DFT results

formula & space group & system & method & remark & result & observed \\
\hline
C26H10F2N4S2 & #2 & under 4 GPa & HLE17 & - & hole mass (harmonic mean over directions) 1.307 m_e & - \\
WSe2 & P-6m2 & -3% biaxial strain in the (0001) plane & GFN1-xTB (tight binding) & doubtful: it relaxed to a cell whose proportions differ from the given one's by over 8% & hole mass (harmonic mean over directions) 1.087 m_e; energy relative to the unstrained cell 22.83 meV/atom; mean in-plane stress, positive in tension -6.633 GPa & WSe2 (1H monolayer, P63/mmc): hole mass = 0.4 m_e (monolayer, doped, scanning SET compressibility) \\
4H-SiC & P63mc & +3.6% shear strain between [1-100] and [0001] & PBEsol & - & hole mass (harmonic mean over directions) 0.617 m_e; energy relative to the unstrained cell 6.566 meV/atom; shear stress 5.657 GPa & unstrained SiC (4H, P63mc): hole mass = 1 m_e (300 K) \\
Ba2MnP2O8 & #12 & +0.8% equibiaxial strain in (001) & r²SCAN & doubtful & hole mass (harmonic mean over directions) 1.944 m_e & - \\
ordered Al0.5Ga0.5PTe2Se2 & #1 & under uniaxial strain of +1% in the [100] direction & HSE06 & doubtful & hole mass (harmonic mean over directions) 0.545 m_e & - \\
BaSr3O3 & #44 & -0.5% equibiaxial strain in (001) & BEEF-vdW & - & hole mass (harmonic mean over directions) 0.567 m_e & - \\
chlorine (Cl) & #64 & under 6 GPa & TASK & - & hole mass (harmonic mean over directions) 0.976 m_e & - \\
Sr3GeO5 & #215 & - & HSE06 & doubtful & hole mass (harmonic mean over directions) 1.460 m_e & - \\
In2Zn2O5 & #164 & in the Sc2Zn2O5 lattice & TASK & doubtful & hole mass (harmonic mean over directions) 1.733 m_e & - \\
CsGeSbCl6 & #149 & - & PBEsol & doubtful & hole mass (harmonic mean over directions) 7.452 m_e & - \\
Rb2AuBi & Cmcm & - & WC & doubtful & hole mass (harmonic mean over directions) 1.813 m_e & - \\
C2H10N2OSe3W & #14 & in the C2H10N2OS3W lattice & OFR2 & doubtful & hole mass (harmonic mean over directions) 2.618 m_e & - \\
BiMoN3 & #40 & under uniaxial strain of -2% in the [100] direction & r²SCAN & - & hole mass (harmonic mean over directions) 0.444 m_e; energy relative to the unstrained cell 4.040 meV/atom; uniaxial stress, positive in tension -4.089 GPa & - \\
Be2Mg3Se2Te3 & #160 & - & SCAN & - & hole mass (harmonic mean over directions) 0.487 m_e & - \\
MgCs2SiTeSe3 & #8 & - & LDA & - & hole mass (harmonic mean over directions) 0.537 m_e & - \\
pre-perovskite PbTiO3 & I4/m & at 5 GPa & r²SCAN & - & hole mass (harmonic mean over directions) 1.056 m_e & - \\
C7H4Cl2O & P21 & - & r2SCAN+D3(BJ) & doubtful & hole mass (harmonic mean over directions) 2.597 m_e & - \\
C7H6N2 & P21 & at 2 GPa & r2SCAN+D3(BJ) & doubtful & hole mass (harmonic mean over directions) 4.685 m_e & - \\
Sr3Y4O9 & #146 & - & PBEsol & doubtful & hole mass (harmonic mean over directions) 1.721 m_e & - \\
GeBi2Te4 & #166 & +2% equibiaxial strain in (10-10) & rVV10 & - & hole mass (harmonic mean over directions) 0.157 m_e; energy relative to the unstrained cell 4.862 meV/atom; mean in-plane stress, positive in tension 1.112 GPa & - \\
BaLi4Sb2 & #166 & - & N12 & doubtful: the gap is so narrow that the bands may be inverted & hole mass (harmonic mean over directions) 0.279 m_e & - \\
ordered Cs1.5K0.5PdH2 & #38 & - & PBEsol & doubtful & hole mass (harmonic mean over directions) 0.974 m_e & - \\
CuGa3As2Se2 & P-4m2 & - & r²SCAN & - & hole mass (harmonic mean over directions) 0.134 m_e; shear modulus (Hill average) 38.56 GPa; Young's modulus (Hill average) 97.91 GPa; elastic constant C11 132.3 GPa; elastic constant C12 27.59 GPa & - \\
C4H4O2 & #4 & - & r2SCAN+D3(BJ) & doubtful & hole mass (harmonic mean over directions) 2.989 m_e & - \\